Benchmark for Ca3Fe2O5Cl2 (I4/mmm)

Band gap. Calculations give 0.00 eV with WC, 3.68 eV with HSE, 0.00 eV with SCAN, 2.64 eV with r2SCAN+U+rVV10, 2.65 eV with r2SCAN+U, 0.00 eV with r2SCAN-L, 2.63 eV with GW (G0W0 from r2SCAN), 0.00 eV with GGA-PBEsol, 0.00 eV with mBEEF, 2.23 eV with PBEsol+DMFT and 0.00 eV with r²SCAN. Measurements give 2.08 eV (ellipsometry).